r2SCAN-L run on tetragonal ZnAu2InBa (I-4m2) finished: volume = 25.2 Å³ per atom
LDA run on hexagonal Zn3PtMg3Ge2 (P-62m) finished: volume = 16.4 Å³ per atom
mBEEF run on HfTiRu2 (Fm-3m), -1.2% biaxial strain in the (001) plane finished: volume = 15.1 Å³ per atom
LDA run on cubic VTl3S4 (I-43m) finished: volume = 24.3 Å³ per atom [experiment: volume 26.41 Å³/atom (diffraction)]
PET-MAD-S 1.6 (machine-learned potential) run on monoclinic PtRuTiHfSb2 (Cc), +0.8% uniaxial strain along [010] finished: volume = 20.2 Å³ per atom
rVV10 run on monoclinic Mo2WSTe3Se2 (Cm) finished: volume = 23.9 Å³ per atom
PBEsol run on monoclinic Al10AgCu (C2/m) finished: volume = 15.7 Å³ per atom
PET-MAD-S 1.6 (machine-learned potential) run on Ga5PAs4 (I-4m2), +1.6% biaxial strain in the (001) plane finished: volume = 22.7 Å³ per atom
r2SCAN run on In3GaP3As (Pm), -2.25% biaxial strain in the (001) plane finished: volume = 24.2 Å³ per atom
PBEsol run on Au3Ag4 (Immm), +3.6% uniaxial strain along [010] finished: volume = 16.9 Å³ per atom
SevenNet-l3i5 (machine-learned potential) run on tetragonal Co5Rh (P4/mmm) finished: volume = 11.4 Å³ per atom
PBEsol run on monoclinic SiC (C2/m), -3.6% uniaxial strain along [100] finished: volume = 10.5 Å³ per atom [experiment: unstrained SiC (R3m): volume 10.35 Å³/atom (diffraction)]
LDA run on tetragonal AlZn3La (I4mm) finished: volume = 18.6 Å³ per atom
r2SCAN run on CdHgS2 (P3m1), 1 + 1 superlattice finished: volume = 25.7 Å³ per atom
r2SCAN run on tetragonal MgLiRbSe2 (I-4m2) finished: volume = 26.3 Å³ per atom
r2SCAN run on hexagonal Ru3Sb (P63/mmc) (remark: doubtful) finished: volume = 15.1 Å³ per atom